* tetragonal MnN, (001) biaxial strain, ε = +1.6%: r2SCAN meta-GGA lattice constant a 3.024 Å, lattice constant c 4.113 Å, density 6.088 g/cm³, mean distance to the nearest neighbour 2.056 Å, shortest distance from Mn to its first shell of neighbours 2.056 Å, longest distance from Mn to its first shell of neighbours 2.138 Å [measured: unstrained MnN (I4/mmm): a = 2.994, c = 4.175 Å (synchrotron powder X-ray diffraction)]
* Mo-Al compound Mo2Al (space group #164): r2SCAN meta-GGA lattice constant a 4.422 Å, lattice constant c 2.714 Å, density 7.909 g/cm³, mean distance to the nearest neighbour 2.663 Å, mean distance from Mo to its 14 nearest neighbours 2.900 Å
* Rb2Sb2STe3 (space group P1): r2SCAN meta-GGA lattice constant a 6.645 Å, lattice constant b 7.072 Å, lattice constant c 7.619 Å, density 4.164 g/cm³, mean distance to the nearest neighbour 2.838 Å, mean distance from Rb to its 2 nearest neighbours 3.413 Å
* BiCuSeO (space group #129), (001) biaxial strain, ε = -0.75%: GGA-PBEsol lattice constant a 3.867 Å, lattice constant c 8.972 Å, density 9.098 g/cm³, mean distance to the nearest neighbour 2.398 Å, shortest distance from O to its first shell of neighbours 2.316 Å, longest distance from O to its first shell of neighbours 2.316 Å [measured: unstrained BiCuSeO (P4/nmm): density = 8.9 g/cm³ (298 K, theoretical density from cell); unstrained BiCuSeO (ZrCuSiAs type, P4/nmm): a = 3.927, c = 8.929 Å]
* MgZn4S4Se (space group #44): r2SCAN meta-GGA lattice constant a 3.886 Å, lattice constant b 3.887 Å, lattice constant c 27.52 Å, density 3.939 g/cm³, mean distance to the nearest neighbour 2.365 Å
* Mg-Sc-Pd compound Mg2ScPd (space group #216): r2SCAN meta-GGA lattice constant a 6.700 Å, density 4.416 g/cm³, mean distance to the nearest neighbour 2.901 Å
* RuIr2 (space group P-3m1): r2SCAN meta-GGA lattice constant a 2.703 Å, lattice constant c 6.628 Å, density 19.23 g/cm³, mean distance to the nearest neighbour 2.675 Å
* Heusler FeCo2Ge: r2SCAN meta-GGA lattice constant a 5.703 Å, density 8.822 g/cm³, mean distance to the nearest neighbour 2.469 Å [measured: a = 5.738 Å (Heusler)]
* silver manganese indium telluride (AgMnInTe3) (space group #1), (100) biaxial strain, ε = +3%: r2SCAN meta-GGA lattice constant a 4.454 Å, lattice constant b 6.638 Å, lattice constant c 8.093 Å, density 5.385 g/cm³, mean distance to the nearest neighbour 2.767 Å, shortest distance from Ag to its first shell of neighbours 2.806 Å
* 2H-WS2 (space group P63/mmc), -2% biaxial strain in the (0001) plane: r2SCAN+D3(BJ) lattice constant a 3.105 Å, lattice constant c 12.49 Å, density 7.895 g/cm³, mean distance to the nearest neighbour 2.392 Å, shortest distance from W to its first shell of neighbours 2.392 Å, longest distance from W to its first shell of neighbours 2.392 Å [measured: unstrained WS2 (P63/mmc): a = 3.158, c = 12.34 Å (single crystal, X-ray diffraction); unstrained WS2 (hexagonal, P63/mmc): density = 7.6 g/cm³ (298 K)]
* fluorite-type PtAl2 (space group #225), uniaxial [111] strain of -1.2%: r2SCAN meta-GGA lattice constant a 5.898 Å, density 8.066 g/cm³, mean distance to the nearest neighbour 2.544 Å, shortest distance from Al to its first shell of neighbours 2.544 Å, longest distance from Al to its first shell of neighbours 2.557 Å, mean transverse strain 0.419 % [measured: unstrained PtAl2 (cF12, Fm-3m): a = 5.92 Å; unstrained PtAl2 (Fm-3m): density = 7.963 g/cm³ (X-ray)]
* barium erbium oxide (Ba2Er2O5) (space group #12): GGA-PBEsol lattice constant a 12.18 Å, lattice constant b 4.239 Å, lattice constant c 6.987 Å, density 7.607 g/cm³, mean distance to the nearest neighbour 2.321 Å, β of the conventional cell 123.5 °